Calculated properties

| Compound | Symmetry | Case | experimental value | Method | Remark | Result |
|---|---|---|---|---|---|---|
| Al2Te4Se | I4/m | - | - | PET-OMAD-S (machine-learned potential) | - | volume 29.1 Å³/atom |
| ordered Cd0.4Hg0.6Te | I-4m2 | - | - | r2SCAN | doubtful: the gap is so narrow that the bands may be crossed or inverted | computed band gap 0.12 eV |
| LaSF | P-6m2 | - | LaSF (tetragonal, PbFCl type, P4/nmm): optical gap 3.0 eV (diffuse reflectance) | B1WC | - | computed smallest direct gap 2.568 eV |
| TiTaMoRu | P4mm | - | - | MS0 | - | density of states within about 0.2 eV of the Fermi level 0.702 states/eV per atom; mean Fermi velocity 4.253 10⁵ m/s |
| SrCuF4 | I4/mcm | - | - | r2SCAN+D3(BJ) | - | computed band gap 2.36 eV |
| LiTaSe3 | R3c | - | - | SCAN+rVV10 | - | formation energy -0.86 eV/atom |
| 2H delafossite copper aluminum oxide | - | under biaxial strain of -3.6% in the (11-20) plane | unstrained CuAlO2 (P63/mmc): volume 9.99 Å³/atom (diffraction) | MACE-MPA-0+D3(BJ) (machine-learned potential) | - | volume 9.6 Å³/atom |
| ordered Mg0.5Cd0.5S | P3m1 | - | - | CHGNet 0.3.0+D3(BJ) (machine-learned potential) | - | lowest optical phonon at the zone centre (negative if imaginary) 36.57 cm⁻¹ |
| PtNiCuRu | Pmmm | - | - | PBEsol | - | volume 12.6 Å³/atom |
| MnAlGe (manganese aluminum germanide) | Pnma | - | MnAlGe (P4/nmm): volume 15.15 Å³/atom (diffraction) | r2SCAN | - | volume 12.8 Å³/atom |
| BaTl2Te4 | Cccm | - | - | PET-OMAD-S (machine-learned potential) | - | shear modulus (Hill average) 9.83 GPa; Young's modulus (Hill average) 25.59 GPa; Poisson's ratio (Hill average) 0.301; longitudinal speed of sound in a polycrystal 2.262 km/s; transverse speed of sound in a polycrystal 1.206 km/s; elastic Debye temperature 120.3 K |
| BaZnO2 (barium zincate) | P3_121 | ε_[1-100] = -1%, uniaxial | - | PET-MAD-S 1.6 (machine-learned potential) | without LO-TO splitting | highest zone-center phonon frequency 642 cm-1 |
| Ca2VN3 | C2/c | - | - | PBEsol | - | formation energy -1.13 eV/atom |
| NbPd2Al | P4/mmm | at a pressure of 4 GPa | - | HISS | - | lowest optical phonon at the zone centre (negative if imaginary) 122.4 cm⁻¹ |
| ordered AgIn0.5Ga0.5F3 | C2/m | - | - | r2SCAN+SOC | - | volume 13.7 Å³/atom |
| Pd2NiGe4 | R-3m | - | - | HSE12s+SOC | - | density of states within about 0.2 eV of the Fermi level 0.293 states/eV per atom |